Calculated properties

Q: What does r2SCAN+U+rVV10 give for monoclinic Mn4Pb3SrS4Br8 (space group Pm)?
A: The volume is 25.8 Å³/atom.

Task: estimate the DFT-r2SCAN result for orthorhombic LuMgHf2N4 (lutetium magnesium hafnium nitride) (space group Imma).
Answer: volume 11.8 Å³/atom

Task: estimate the r2SCAN+rVV10 result for Na2InGaSn4 (space group P21).
Answer: volume 28.0 Å³/atom

Measurements on Li3N (P6/mmm) find a volume of 11.36 Å³/atom (diffraction).
Q: What does DFT-r2SCAN give for cubic lithium nitride (Li3N) (space group Pm-3m)?
A: The volume is 14.7 Å³/atom.

Task: estimate the r2SCAN+rVV10 result for monoclinic RbAsS2 (space group C2/c).
Answer: volume 30.1 Å³/atom

Task: estimate the DFT-HSE06 result for orthorhombic LuTiTaO6 (lutetium titanium tantalum oxide) (space group Pna2_1).
Answer: volume 11.4 Å³/atom

Q: What does DFT-r2SCAN give for Sc4As4S3 (space group P-3m1)?
A: The volume is 22.0 Å³/atom.

Q: What does r2SCAN+U give for HfW24O50 (space group P3)?
A: The volume is 10.9 Å³/atom.

Task: estimate the DFT-r2SCAN result for orthorhombic TlCuCdTe2 (thallium copper cadmium telluride) (space group Pnma).
Answer: volume 28.3 Å³/atom

Q: What does r2SCAN+U give for monoclinic PtCuGe2O7 (space group C2/m)?
A: The volume is 10.0 Å³/atom.

Task: estimate the DFT-r2SCAN result for NaSrI2Br (space group Pnma).
Answer: volume 35.2 Å³/atom

Q: What does DFT-r2SCAN give for BaCu2TiTe4 (space group P3121)?
A: The volume is 31.1 Å³/atom.

Q: What does r2SCAN+U give for triclinic Ta2Ti2ZnCu2O12 (space group P1)?
A: The volume is 11.1 Å³/atom.

Q: What does DFT-r2SCAN give for CaLa(O2)2F (space group Cm)?
A: The volume is 12.5 Å³/atom.

Q: What does r2SCAN+U give for Mn5Ti3Ge2O20 (space group P2/m)?
A: The volume is 9.6 Å³/atom.

Task: estimate the r2SCAN+rVV10 result for Ca(OH)Br (space group P63mc).
Answer: volume 17.1 Å³/atom

Q: What does DFT-r2SCAN give for SrZn2F6 (space group P-31m)?
A: The volume is 14.1 Å³/atom.

Q: What does rev-vdW-DF2 give for Al(NH3)Br3 (space group R3m)?
A: The volume is 20.4 Å³/atom.

Q: What does r2SCAN+rVV10 give for triclinic Li6NiSc2O7 (lithium nickel scandium oxide) (space group P-1)?
A: The volume is 10.1 Å³/atom.

As measured, Na3P (P63/mmc) has a volume of 23.32 Å³/atom (165 K, diffraction).
Task: estimate the DFT-r2SCAN result for orthorhombic sodium phosphide (Na3P) (space group Pmmn).
Answer: volume 21.1 Å³/atom

Task: estimate the DFT-HSE06 result for La2ZnSnO6 (space group P21/c).
Answer: volume 13.1 Å³/atom

Task: estimate the HSEsol result for rhombohedral LaY3Ge3 (lanthanum yttrium germanide) (space group R3c).
Answer: volume 25.2 Å³/atom

Task: estimate the HSE06+D3 result for Cu2CdSnTe4 (space group I-42m).
Answer: volume 28.8 Å³/atom

Q: What does DFT-r2SCAN give for HfTa4WN6 (space group P3)?
A: The volume is 11.4 Å³/atom.

Task: estimate the DFT-r2SCAN result for rhombohedral Sc2MgB6 (scandium magnesium boride) (space group R-3m).
Answer: volume 9.9 Å³/atom

Q: What does PBE0 give for cubic rubidium perrhenate (RbReO4) (space group F-43m)?
A: The volume is 24.6 Å³/atom.

Q: What does r2SCAN+rVV10 give for monoclinic W5Si3Te3Se7S6 (space group Pm)?
A: The volume is 25.3 Å³/atom.

Task: estimate the r2SCAN+rVV10 result for rhombohedral Pr2Sr2As3Br (space group R-3m).
Answer: volume 30.0 Å³/atom

Q: What does DFT-r2SCAN give for AlTi4N5 (space group P3m1)?
A: The volume is 9.8 Å³/atom.

Task: estimate the r2SCAN+rVV10 result for tetragonal In2MgSiP4 (space group I-4).
Answer: volume 23.0 Å³/atom

In experiments on AgInS2 (R-3m), the volume is 19.76 Å³/atom (diffraction).
Task: estimate the r2SCAN+rVV10 result for AgInS2 (space group R-3m).
Answer: volume 23.6 Å³/atom

Task: estimate the DFT-r2SCAN result for orthorhombic Ga4CdON4 (space group Imm2) (spin-paired calculation).
Answer: volume 12.2 Å³/atom